Computed values

With DFT-LDA, we obtain for LiMnPO4 (space group I-4, #82) a net magnetization of 0.71 μB per atom.
Calculations on a (100) film of VO2 (about 9 Å thick) with optB86b-vdW yield a net magnetization of 0.33 μB per atom.
With r2SCAN meta-GGA, we obtain for Co4Ni3Cu5 (space group Pmm2, #25) a net magnetization of 0.76 μB per atom.
Calculations on WHf2TiO8 (space group C222, #21) with r2SCAN meta-GGA yield a net magnetization of 0.16 μB per atom.
Calculations on the (11-20) FeCoNi surface (space group P3m1, #156) (4.0 Å film) with GGA-PBE yield a net magnetization of 1.77 μB per atom.
With DFT-LDA, we obtain for the (0001) FeCo2 surface (space group P-3m1, #164) (18.5 Å film) a net magnetization of 1.94 μB per atom.
With RPBE, we obtain for a thin (111)-oriented layer of Au (about 7 Å thick, with Ni for the outermost Au) a net magnetization of 0.48 μB per atom.
Calculations on the (010) CoAuInBi surface (space group Pmn2_1, #31) (21.3 Å film) with GGA-PBEsol yield a net magnetization of 0.03 μB per atom.
With GGA-PBEsol, we obtain for a thin (001)-oriented layer of MnAlGe (about 12 Å thick) a net magnetization of 0.70 μB per atom.
With GGA-PBEsol, we obtain for the (110) surface of Co2Ag (space group I4/mmm) (7.5 Å film) a net magnetization of 1.14 μB per atom.
With GGA-PBE, we obtain for NiFe (space group C2/m, #12) a net magnetization of 1.64 μB per atom. Experimentally, Fe0.5Ni0.5 (alloy, Fm-3m) has a saturation moment per atom of 1.69 μB (experimental value quoted from Swartzendruber et al.).
Calculations on the (010) surface of La2FeO2S2 (space group C2/m) (3.9 Å film) with GGA-PBEsol yield a net magnetization of 0.57 μB per atom.
Calculations on the (001) Pd2Ni3 surface (space group C2/m, #12) (5.5 Å film) with GGA-PBEsol yield a net magnetization of 0.60 μB per atom.
Calculations on a thin (110)-oriented layer of Fe3Ni2 (about 8 Å thick ({321} on the underlying cubic axes), with Ru for the outermost Fe) with DFT-LDA yield a net magnetization of 1.34 μB per atom.
Calculations on FeW3 (space group Fm-3m, #225) with GGA-PBE yield a net magnetization of 0.47 μB per atom.
Calculations on the (11-20) FeTaN2 surface (space group P-6m2, #187) (4.4 Å film) with GGA-PBE yield a net magnetization of 0.59 μB per atom.
With GGA-PBEsol, we obtain for the (100) TiNbO4 surface (space group I-4m2, #119) (5.9 Å film) a net magnetization of 0.01 μB per atom.
Calculations on FeAlGaF9 (space group P3m1) with PBE+U yield a net magnetization of 0.42 μB per atom.
With GGA-PBEsol, we obtain for VSn3O8 (space group Immm) a net magnetization of 0.08 μB per atom.
With GGA-PBE, we obtain for ZrMnAuIn (space group P4mm, #99) a net magnetization of 0.73 μB per atom.
Calculations on the (010) Fe5CoNi2 surface (space group Cmm2, #35) (7.7 Å film) with GGA-PBEsol yield a net magnetization of 2.00 μB per atom.
With GGA-PBEsol, we obtain for CrIr3Si4 (space group R3, #146) a net magnetization of 0.09 μB per atom.
Calculations on a thin (111)-oriented layer of Ni3Fe (about 8 Å thick, with Co for the outermost Ni) with GGA-PBE yield a net magnetization of 1.59 μB per atom.
Calculations on GdCo2Ni3 (space group Cmmm, #65) with GGA-PBEsol (remark: not the ground state) yield a net magnetization of 1.78 μB per atom.
With GGA-PBEsol, we obtain for the (110) CoAg2Cu surface (space group P4mm, #99) (5.8 Å film) a net magnetization of 0.44 μB per atom.
With PW91, we obtain for a thin (001)-oriented layer of MnP (about 9 Å thick, with Te for the outermost P) a net magnetization of 1.01 μB per atom.
With PBE+D3(BJ), we obtain for Ce2O2Te (space group I4/mmm) a net magnetization of 0.40 μB per atom.
Calculations on RuCo6 (space group C2/m) with GGA-PBEsol yield a net magnetization of 1.15 μB per atom.
With DFT-LDA, we obtain for the (11-20) RhCo surface (space group P-6m2, #187) (7.9 Å film) a net magnetization of 1.15 μB per atom.
Calculations on the (101) FeO surface (space group P4_2/mmc, #131) (7.3 Å film) with revPBE (remark: not the ground state) yield a net magnetization of 1.47 μB per atom.
Calculations on Ni3Fe4Pd2Co3 (space group P321, #150) with GGA-PBE yield a net magnetization of 1.55 μB per atom.
With RPBE, we obtain for a thin (10-10)-oriented layer of TiS (about 8 Å thick, with Te for the outermost S) a net magnetization of 0.29 μB per atom.